Simulation summary

| compound | symmetry | case | functional | remark | result | experimental value |
|---|---|---|---|---|---|---|
| CuAuO2 | R-3m | at 8 GPa | r2SCAN meta-GGA | - | N(E) within ~0.2 eV of E_F 0.289 states/eV per atom; Fermi velocity averaged over the Fermi surface 3.986 10⁵ m/s; DOS spin polarization near E_F -5.59 %; maximum local spin moment 0.843 Bohr magnetons | - |
| SrZrPd2P2 | R3m | - | DFT (PBEsol) | - | N(E) within ~0.2 eV of E_F 0.156 states/eV per atom | - |
| CuNiF4 | Cmmm | - | DFT (PBE) | doubtful | N(E) within ~0.2 eV of E_F 0.820 states/eV per atom; DOS spin polarization near E_F -24.76 % | - |
| Au3In | P-6m2 | - | PBEsol+SOC | - | N(E) within ~0.2 eV of E_F 0.264 states/eV per atom | - |
| Cu4PdNiSn2 | Pmm2 | -3% (001) biaxial strain | DFT-LDA | - | N(E) within ~0.2 eV of E_F 0.376 states/eV per atom | - |
| L13 Pt3Cu | - | constrained to the Pt3Pd lattice | DFT (PBEsol) | - | N(E) within ~0.2 eV of E_F 0.888 states/eV per atom | - |
| NbIr | P4/mmm | - | DFT (PBEsol) | - | N(E) within ~0.2 eV of E_F 0.826 states/eV per atom; Fermi velocity averaged over the Fermi surface 6.066 10⁵ m/s; direction-averaged ω_p 7.685 eV; ħω_p,ab 7.734 eV; ħω_p,c 7.586 eV; product of resistivity and electron mean free path, averaged over directions 5.922 10⁻¹⁶ Ω m² | - |
| LaTiO3 (lanthanum titanium trioxide) | R-3c | - | DFT-LDA | - | N(E) within ~0.2 eV of E_F 0.451 states/eV per atom | - |
| Ni5Zn2Al3 | P4/mmm | - | DFT-LDA | - | N(E) within ~0.2 eV of E_F 0.484 states/eV per atom | - |
| CoV2RuO6 | R3 | +2% biaxial strain in the (0001) plane | DFT (PBEsol) | - | N(E) within ~0.2 eV of E_F 0.525 states/eV per atom; DOS spin polarization near E_F 99.63 %; maximum local spin moment 1.024 Bohr magnetons; strain energy 4.485 meV/atom; half-trace of the in-plane stress tensor (compression negative) 3.907 GPa | - |
| ordered Hf0.4Ti0.6N | I4/mmm | - | DFT (PBEsol) | - | N(E) within ~0.2 eV of E_F 0.372 states/eV per atom | - |
| AuLi2AsTe4 | P-42m | -1.6% (110) biaxial strain | revPBE | - | N(E) within ~0.2 eV of E_F 0.374 states/eV per atom | - |
| NbSiC2 | P63mc | constrained to the TiSiC2 lattice | DFT (PBE) | - | N(E) within ~0.2 eV of E_F 0.371 states/eV per atom | - |
| PdGeO2 | R-3m | +2.4% (0001) biaxial strain, out-of-plane dimension fixed | r2SCAN meta-GGA | - | N(E) within ~0.2 eV of E_F 0.587 states/eV per atom; Fermi velocity averaged over the Fermi surface 2.658 10⁵ m/s | - |
| AuInSn2 | P-3m1 | - | WC | - | N(E) within ~0.2 eV of E_F 0.361 states/eV per atom; Fermi velocity averaged over the Fermi surface 9.355 10⁵ m/s | - |
| CoAgInSb | Pmn21 | - | DFT (PBE) | - | N(E) within ~0.2 eV of E_F 0.583 states/eV per atom; DOS spin polarization near E_F -16.57 %; maximum local spin moment 0.611 Bohr magnetons | - |
| Co2Pd2Si3Ge | Pm | - | DFT-LDA | - | N(E) within ~0.2 eV of E_F 0.378 states/eV per atom | - |
| beta′-AuZn | - | - | DFT (PBEsol) | - | N(E) within ~0.2 eV of E_F 0.231 states/eV per atom; Fermi velocity averaged over the Fermi surface 14.85 10⁵ m/s; direction-averaged ω_p 9.502 eV; product of resistivity and electron mean free path, averaged over directions 8.152 10⁻¹⁶ Ω m² | - |
| Ca2FeNbO6 | P4/mmm | - | DFT (PBEsol) | - | N(E) within ~0.2 eV of E_F 0.292 states/eV per atom; DOS spin polarization near E_F -56.10 %; maximum local spin moment 2.290 Bohr magnetons | - |
| Zr2IrRuNi2Si4 | C222 | - | DFT (PBEsol) | - | N(E) within ~0.2 eV of E_F 0.524 states/eV per atom | - |
| TaWTe4 | - | two-dimensional (2D) nanosheet, biaxial in-plane strain ε = +1% | LDA+SOC | - | N(E) within ~0.2 eV of E_F 0.639 states/eV per atom | - |
| InGaNSb | R3m | +2.4% biaxial strain in the (0001) plane, other dimensions held | DFT (PBE) | - | N(E) within ~0.2 eV of E_F 0.218 states/eV per atom | - |
| ordered PdGe0.5Si0.5 | Pmc21 | +3% (001) biaxial strain, out-of-plane dimension fixed | DFT (PBEsol) | - | N(E) within ~0.2 eV of E_F 0.281 states/eV per atom; strain energy 26.80 meV/atom; half-trace of the in-plane stress tensor (compression negative) 8.763 GPa | - |
| ordered Cu3Sn0.5Si0.5 | Pmm2 | - | DFT (PBEsol) | - | N(E) within ~0.2 eV of E_F 0.243 states/eV per atom | - |
| TaWO4 | P-6m2 | - | DFT (PBE) | - | N(E) within ~0.2 eV of E_F 0.489 states/eV per atom | - |
| PtVGeSi | Pm | - | rev-vdW-DF2 | - | N(E) within ~0.2 eV of E_F 0.634 states/eV per atom | - |
| Nb3WS4Se4 | - | sheet | DFT (PBE) | - | N(E) within ~0.2 eV of E_F 0.598 states/eV per atom | - |
| HfZrCoP | P21/m | -2.25% uniaxial strain along [100], other dimensions held | DFT (PBE) | - | N(E) within ~0.2 eV of E_F 0.822 states/eV per atom; strain energy 7.978 meV/atom; uniaxial stress (+ tensile, − compressive) -6.817 GPa | - |
| MoGeSi | I4mm | - | DFT (PBE) | - | N(E) within ~0.2 eV of E_F 0.139 states/eV per atom | - |
| HfZrNbN3 | Imm2 | - | DFT-LDA | - | N(E) within ~0.2 eV of E_F 0.331 states/eV per atom | - |
| R-phase BFO | - | -1.5% (0001) biaxial strain | SCAN | not the ground state | N(E) within ~0.2 eV of E_F 0.460 states/eV per atom; DOS spin polarization near E_F -16.07 %; maximum local spin moment 1.722 Bohr magnetons | unstrained BiFeO3 (rhombohedrally distorted perovskite, R3c): ordered moment = 4.11 μB (single crystal, for Fe) |
| Ta3Nb2Ru5 | P4/mmm | -1% biaxial strain in the (110) plane | DFT (PBEsol) | - | N(E) within ~0.2 eV of E_F 1.002 states/eV per atom; half-trace of the in-plane stress tensor (compression negative) -2.968 GPa | - |